Formula	Space group	experimental value	Method	Mean atomic volume [Å³ per atom]
α-sodium metavanadate	-	NaVO3 (Cc): volume 13.74 Å³/atom (diffraction)	vdW-DF3-opt2	13.9
PdSn2	I41/acd	volume 21.37 Å³/atom (diffraction)	LAK	23.5
orthorhombic Ba2GdInTe5 (barium gadolinium indium telluride)	#36	volume 35.32 Å³/atom (153 K, diffraction)	r2SCAN+D4	36.8
monoclinic Pb3BiP3O12	#9	-	rev-vdW-DF2	14.9